First-principles data

Cu2PbSnS5 (space group P3m1) by DFT-LDA -> cell volume per atom 18 A^3/atom
SiC (space group I$\bar{4}$m2), (001) biaxial strain, ε = +1% by DFT (PBEsol) -> lattice parameter a 2.989 Å, lattice parameter c 23.92 Å, calculated density 3.115 g/cc, avg. NN distance r$_{NN}$ 1.820 Å, min. C–1NN distance 1.725 Å, longest C bond length in the first coordination shell 1.875 Å; vs experimental value: unstrained SiC (trigonal): density 3217 kg/m³ (293 K)
RuCo (space group P3m1), +2% biaxial (0001) strain at constant perpendicular cell length by MACE-MPA-0 (machine-learned potential) -> energy relative to the unstrained structure 17.97 meV/atom, average in-plane stress (σ$_{xx}$ + σ$_{yy}$)/2 (tensile > 0) 11.03 GPa
HgHF (space group F$\bar{4}$3m) by DFT (PBE) -> conduction-band effective mass 0.24 m_0
Li$_2$TaSbO$_6$ (space group R3) by HSE06@PBE -> theoretical energy gap 5.0 eV
Al$_3$As$_2$P (space group Cmc2$_1$) by MACE-MPA-0 (machine-learned potential) -> formation enthalpy -0.5 eV/atom
PdMnO2 (space group P4/mmm) by DFT (PBE) -> net spin moment 0.0 Bohr magnetons per atom
InP, (001) biaxial strain, ε = +1% by DFT (PBEsol) -> energy relative to the unstrained structure 1.167 meV/atom, average in-plane stress (σ$_{xx}$ + σ$_{yy}$)/2 (tensile > 0) 0.871 GPa
Na$_2$Be$_3$S$_4$ (space group P$\bar{6}$m2) by DFT (PBE) (remark: doubtful) -> directional harmonic mean hole mass ⟨1/m$_h$*⟩⁻¹ 0.740 m_0, Voigt–Reuss–Hill shear modulus 20.95 GPa, E$_{VRH}$ 53.36 GPa, elastic stiffness coefficient c$_{11}$ 125.5 GPa, elastic stiffness coefficient c$_{12}$ 37.90 GPa, elastic stiffness coefficient c$_{13}$ 11.84 GPa
AuAg$_2$Cd (space group Fm$\bar{3}$m) by RPBE -> mean density of states in a window of roughly ±0.2 eV centred on E$_F$ 0.301 states/eV per atom, avg. Fermi velocity v$_F$ 13.04 10⁵ m/s
Ta2O5 (space group Cmmm), +1.5% uniaxial strain along [100] by DFT (PBEsol) -> cell volume per atom 14 A^3/atom; vs experimental value: unstrained Ta2O5 (Pmmm): volume 12.73 Å³/atom (diffraction)
PbSiC$_2$ (space group P$\bar{4}$m2) by r2SCAN+rVV10 -> conduction-band effective mass 0.28 m_0
ZnTlGaO$_4$ (space group R3m), at 1.5 GPa by DFT (PBEsol) -> (V − V$_0$)/V$_0$ -0.918 %
MoSeTe, sheet, +1.5% biaxial strain in its plane by DFT (PBEsol) (remark: doubtful) -> mean density of states in a window of roughly ±0.2 eV centred on E$_F$ 0.218 states/eV per atom
Cd$_4$SeTe$_3$ (space group P3m1), (0001) biaxial strain, ε = -2% by DFT (PBEsol) -> cell volume per atom 32 A^3/atom
In$_2$GeGa$_2$Te$_5$ (space group R3m) by DFT-LDA -> theoretical energy gap 0.0 eV
Tl$_3$AsSe$_2$S (space group Cm), (001) biaxial strain, ε = +1.5% by PET-OMat-S (machine-learned potential) -> cell volume per atom 31 A^3/atom
rutile TaO$_2$ by DFT (PBEsol) -> calculated density 10.10 g/cc, avg. NN distance r$_{NN}$ 2.007 Å, lattice parameter a 4.958 Å, lattice parameter c 2.850 Å, average distance from the Ta site to its 6 nearest neighbors 2.048 Å; vs experimental value: density 10 g/cm³ (tetragonal, 298 K), a = 4.709, c = 3.065 Å (tetragonal)
anatase-type SnO2 (space group I41/amd) by DFT (PBE) -> frequency of the lowest Γ-point optical mode (negative values denote imaginary frequencies) 141.3 1/cm
CdZnCl$_4$, 2D form, +3% in-plane biaxial strain by r2SCAN meta-GGA -> electron affinity 3.9 eV
Hf$_3$Nb$_2$Se$_{10}$ (space group I4/mmm) by MACE-MPA-0 (machine-learned potential) -> formation enthalpy -0.7 eV/atom
HfSnO$_4$ (space group Cmmm), uniaxial strain ε = -2% along [010] by rSCAN -> theoretical direct gap E$_g$,dir 3.066 eV
Sn6SSe2Te3 (space group C2/m), +1% biaxial strain in the (001) plane by DFT-LDA -> energy relative to the unstrained structure 1.374 meV/atom, average in-plane stress (σ$_{xx}$ + σ$_{yy}$)/2 (tensile > 0) 0.797 GPa
MnCoAl$_2$ (space group P4/mmm) by DFT (PBE) -> cell volume per atom 12 A^3/atom
Co$_3$Al (space group P$\bar{3}$m1) by EAM (force field) (remark: not the ground state) -> cell volume per atom 12 A^3/atom
MoSTe (space group R3m), at 4 GPa by HSE06@PBE -> theoretical direct gap E$_g$,dir 2.119 eV
Cs$_2$Pb$_2$Cl$_3$Br$_3$ (space group P$\bar{4}$m2) by HSE06 hybrid DFT -> theoretical direct gap E$_g$,dir 2.736 eV; vs experimental value: CsPbBr1.5Cl1.5 (alloy, Pnma): band gap 2.6 eV (diffuse reflectance)
YH, 2D form by WC (remark: doubtful) -> work function 3.7 eV
RbO (space group P$\bar{6}$2m), in the KO lattice by DFT (PBEsol) (remark: without LO-TO splitting) -> highest phonon wavenumber at q = 0 (without LO–TO splitting) 938 1/cm; vs experimental value: unstrained RbO (Immm): highest zone-centre phonon 782 cm⁻¹ (powder, Raman)
SnGeO4 (space group P21/c), -0.5% biaxial strain in the (001) plane by DFT (PBE) -> cell volume per atom 11 A^3/atom
Ba$_2$TiPbO$_6$ (space group Amm2) by LAK -> theoretical direct gap E$_g$,dir 1.555 eV
AlGa3O6 (space group Cm) by DFT-LDA -> formation enthalpy -2.5 eV/atom